{"compound": "Pb2HfNbO6", "space_group": "No. 225", "method": "r2SCAN", "electronic density of states near the Fermi level (within about 0.2 eV) [states/eV per atom]": 0.432, "ΔE relative to P4/mmm [meV per atom]": 6.12}
{"compound": "Ta5Ir4Pd", "space_group": "No. 123", "method": "PBEsol", "electronic density of states near the Fermi level (within about 0.2 eV) [states/eV per atom]": 0.722}
{"compound": "Ti3NbC2N2", "space_group": "R3m", "system": "-4.5% uniaxial strain along [11-20], other dimensions held", "method": "BEEF-vdW", "electronic density of states near the Fermi level (within about 0.2 eV) [states/eV per atom]": 0.364}
{"compound": "GdNiPd3In", "space_group": "R3m", "method": "r2SCAN", "electronic density of states near the Fermi level (within about 0.2 eV) [states/eV per atom]": 0.506, "spin polarisation of the electronic states near the Fermi level [%]": 12.65, "largest atomic spin magnetic moment [Bohr magnetons]": 6.825}
{"compound": "ordered Sr0.5Ca0.5AuAl", "space_group": "No. 164", "method": "OFR2", "electronic density of states near the Fermi level (within about 0.2 eV) [states/eV per atom]": 0.571}
{"compound": "Ni2AuZn", "space_group": "No. 123", "system": "P = 2.5 GPa", "method": "r2SCAN", "electronic density of states near the Fermi level (within about 0.2 eV) [states/eV per atom]": 0.752, "average Fermi velocity [10⁵ m/s]": 3.141, "spin polarisation of the electronic states near the Fermi level [%]": -69.54, "largest atomic spin magnetic moment [Bohr magnetons]": 0.379}
{"compound": "Sr2HfBiO6", "space_group": "No. 146", "system": "fixed Ca2HfBiO6 cell", "method": "PBEsol", "electronic density of states near the Fermi level (within about 0.2 eV) [states/eV per atom]": 0.274}
{"compound": "Ni5Cu", "space_group": "No. 187", "method": "r2SCAN", "electronic density of states near the Fermi level (within about 0.2 eV) [states/eV per atom]": 1.222, "spin polarisation of the electronic states near the Fermi level [%]": -75.98, "G_Hill [GPa]": 83.15, "modulus of elasticity (Hill average) [GPa]": 218.3, "elastic stiffness coefficient c11 [GPa]": 329.7, "elastic stiffness coefficient c12 [GPa]": 142.2}
{"compound": "Sr3ScPt4", "space_group": "No. 123", "method": "vdW-DF-cx+U", "remark": "doubtful", "electronic density of states near the Fermi level (within about 0.2 eV) [states/eV per atom]": 0.423}
{"compound": "vanadium monosulfide", "space_group": "No. 62", "system": "-1.6% [100] uniaxial strain", "method": "SCAN+rVV10", "electronic density of states near the Fermi level (within about 0.2 eV) [states/eV per atom]": 0.842}
{"compound": "Ti2Mo3", "space_group": "No. 166", "method": "r²SCAN-L", "electronic density of states near the Fermi level (within about 0.2 eV) [states/eV per atom]": 1.006}
{"compound": "Al4N2PSb", "space_group": "No. 8", "method": "r²SCAN+rVV10", "electronic density of states near the Fermi level (within about 0.2 eV) [states/eV per atom]": 0.193}
{"compound": "BaCuZn3", "space_group": "No. 221", "method": "SG4", "electronic density of states near the Fermi level (within about 0.2 eV) [states/eV per atom]": 0.620, "G_Hill [GPa]": 28.62, "modulus of elasticity (Hill average) [GPa]": 72.81, "elastic stiffness coefficient c11 [GPa]": 137.0, "elastic stiffness coefficient c12 [GPa]": 11.42, "elastic stiffness coefficient c44 [GPa]": 15.85}
{"compound": "BaSrCuP2", "space_group": "No. 36", "system": "under biaxial strain of +2% in the (001) plane", "method": "PBEsol", "electronic density of states near the Fermi level (within about 0.2 eV) [states/eV per atom]": 0.627, "total energy per atom referenced to zero strain [meV per atom]": 4.925, "mean in-plane stress σ∥ (positive = tensile) [GPa]": 1.505}
{"compound": "Ti6PtIn", "space_group": "No. 200", "system": "P = 1.5 GPa", "method": "optB88-vdW", "electronic density of states near the Fermi level (within about 0.2 eV) [states/eV per atom]": 1.256}
{"compound": "HfTi2S6", "space_group": "No. 12", "method": "PBEsol", "electronic density of states near the Fermi level (within about 0.2 eV) [states/eV per atom]": 0.167}
{"compound": "BaGe2", "space_group": "I4/mmm", "method": "r2SCAN", "electronic density of states near the Fermi level (within about 0.2 eV) [states/eV per atom]": 0.334, "average Fermi velocity [10⁵ m/s]": 9.624, "G_Hill [GPa]": 19.78, "modulus of elasticity (Hill average) [GPa]": 52.39, "ΔE relative to I41/amd [meV per atom]": 263.0, "Voigt-Reuss-Hill Poisson ratio ν_VRH": 0.324}
{"compound": "FeTa2Ga2", "space_group": "P4/mbm", "method": "r2SCAN", "electronic density of states near the Fermi level (within about 0.2 eV) [states/eV per atom]": 0.432, "spin polarisation of the electronic states near the Fermi level [%]": -6.05, "largest atomic spin magnetic moment [Bohr magnetons]": 2.679}
{"compound": "ErSeI", "space_group": "No. 59", "system": "under biaxial strain of -0.5% in the (001) plane", "method": "rVV10", "remark": "not the ground state", "electronic density of states near the Fermi level (within about 0.2 eV) [states/eV per atom]": 1.601, "spin polarisation of the electronic states near the Fermi level [%]": -82.40, "largest atomic spin magnetic moment [Bohr magnetons]": 2.766, "total energy per atom referenced to zero strain [meV per atom]": 0.239, "mean in-plane stress σ∥ (positive = tensile) [GPa]": -0.336}
{"compound": "BaIr2Cd5", "space_group": "No. 71", "system": "fixed BaIr2In5 cell", "method": "PBEsol", "electronic density of states near the Fermi level (within about 0.2 eV) [states/eV per atom]": 0.439}
{"compound": "BaZn2Si", "space_group": "P63/mmc", "system": "on the lattice of BaLi2Si", "method": "LAK", "electronic density of states near the Fermi level (within about 0.2 eV) [states/eV per atom]": 0.302}
{"compound": "Fe6GaIn", "space_group": "P4/mmm", "method": "r2SCAN", "electronic density of states near the Fermi level (within about 0.2 eV) [states/eV per atom]": 0.516, "spin polarisation of the electronic states near the Fermi level [%]": -33.58, "G_Hill [GPa]": 49.45, "modulus of elasticity (Hill average) [GPa]": 132.7, "elastic stiffness coefficient c11 [GPa]": 156.5, "elastic stiffness coefficient c12 [GPa]": 132.4}
{"compound": "ZrNb2MoC4", "space_group": "No. 166", "method": "PBEsol", "electronic density of states near the Fermi level (within about 0.2 eV) [states/eV per atom]": 0.358}
{"compound": "HoAl2", "space_group": "No. 227", "system": "+3.6% [001] uniaxial strain", "method": "PBEsol", "remark": "not the ground state", "electronic density of states near the Fermi level (within about 0.2 eV) [states/eV per atom]": 1.713, "spin polarisation of the electronic states near the Fermi level [%]": -61.39, "largest atomic spin magnetic moment [Bohr magnetons]": 3.570, "total energy per atom referenced to zero strain [meV per atom]": -115.4, "uniaxial stress (+ tensile, − compressive) [GPa]": 3.807, "experimental value": "unstrained HoAl2 (Fd-3m): ordered moment 8.6 μB (for Ho, polarized neutron diffraction)"}